First-principles data

[DFT-PBEsol] ZnCdSeTe in P4̄m2, (2,2) superlattice: calculated band gap = 0.58 eV
[PW91] LiTaNCl in P6̄m2: calculated band gap = 0.00 eV
[HSE06@PBE] Bi₂Te₂S, 2D sheet, bilayer, 0° twist, Te atop S: calculated band gap = 1.03 eV
[PBE0] Si: calculated band gap = 1.87 eV; vs experiment: band gap 1.1 eV (diamond structure, 0 K)
[GW (G₀W₀@PBE)] PdCl₂ in C2/c: calculated band gap = 2.11 eV
[DFT-r2SCAN] TaWSe₂S₂ in P6̄m2, (2,2) superlattice: calculated band gap = 0.00 eV
[HSE03] Sb₂FeGaO₆ in R3 (remark: not the ground state): calculated band gap = 2.60 eV
[DFT-PBEsol] Mg2SeS in P4/mmm, 3 + 3 superlattice: calculated band gap = 2.12 eV
[PBE0@PBE] MgZnPI in Pm, 3 + 3 superlattice: calculated band gap = 2.47 eV
[revPBE+D3(BJ)+U] SrZnNF in P4/nmm: calculated band gap = 1.62 eV
[DFT-r2SCAN] CsSnCl₂Br in P4/mmm: calculated band gap = 0.70 eV; vs experiment: CsSnCl2Br (alloy, Pm-3m): band gap 2.42 eV (diffuse reflectance)
[DFT-r2SCAN] In₃NAs₂ in Imm2: calculated band gap = 0.00 eV
[DFT-r2SCAN] AgAlSeS in P4̄, (2,2) superlattice: calculated band gap = 2.12 eV
[PBE+D3(BJ)] Mo₂TeSSe₂ in R3m, (1,1) superlattice: calculated band gap = 0.35 eV
[DFT-HSE06] InBSb₂ in P4̄m2: calculated band gap = 0.00 eV
[rVV10] PbGeSe₂Te, 2D sheet, bilayer, 0° twist, Se atop Pb: calculated band gap = 0.00 eV
[GW (G₀W₀@PBE)] SnGe3S2Se2 in Pm: calculated band gap = 1.05 eV
[HSE06@PBE] Zn₄S₂TeSe in P4̄m2, (1,1) superlattice: calculated band gap = 2.01 eV
[DFT-r2SCAN] PtPdTe2SeS in Pm, 1 + 1 superlattice: calculated band gap = 0.00 eV
[MS2] Au2CuIn in Pmmm: calculated band gap = 0.00 eV
[DFT-PBE] Mg₃P₂ in P3̄m1: calculated band gap = 1.30 eV; vs experiment: Mg3P2 (Ia-3): band gap 1.6 eV (approximate value)
[DFT-PBEsol] Co₄Mn₂TiSb in P4/mmm, (1,1) superlattice: calculated band gap = 0.00 eV
[r2SCAN+D3(BJ)] TiSe₂, 2D sheet, two monolayers in the same orientation, selenium above selenium: calculated band gap = 0.00 eV
[DFT-PBEsol] Ti₄CN₃ in Cmmm: calculated band gap = 0.00 eV